First-principles data

[r2SCAN] Ba3Mn2O6 (R-3c, no. 167): maximum atom-resolved spin moment = 4.430 μ_B
[HSE06+SOC] w-indium nitride, under 3 GPa pressure: computed minimum vertical band gap = 0.647 eV; vs experimental value: InN (P63mc) at ambient pressure: band gap 0.7 eV (photoluminescence)
[MACE-MPA-0 (machine-learned potential)] Pb3ZrTi2O9 (P4mm) (remark: without LO-TO splitting): highest Γ-point phonon frequency = 884 cm^-1
[GW (G₀W₀@PBE)] perovskite cesium cadmium fluoride, +3.6% [001]/[110] shear strain: computed electronic band gap = 5.89 eV
[EAM (force field)] Co2Ni3Cu3 (P4mm), -1% biaxial strain in the (110) plane: strain energy = 1.231 meV/atom, direction-averaged in-plane stress σip (positive for tension) = -1.792 GPa
[PBE] Co3NiSi8 (R-3m), -3% uniaxial strain along [1-100]: average Poisson strain = 0.988 %
[EAM (force field)] face-centered cubic aluminum, under 12 GPa pressure: mean atomic volume = 14.5 A^3/atom; vs experimental value: Al (Fm-3m) at ambient pressure: volume 16.41 Å³/atom (diffraction)
[PET-OMat-S (machine-learned potential)] Ba3SeTe2 (P-6m2, no. 187): elastic constant C44 = 16.70 GPa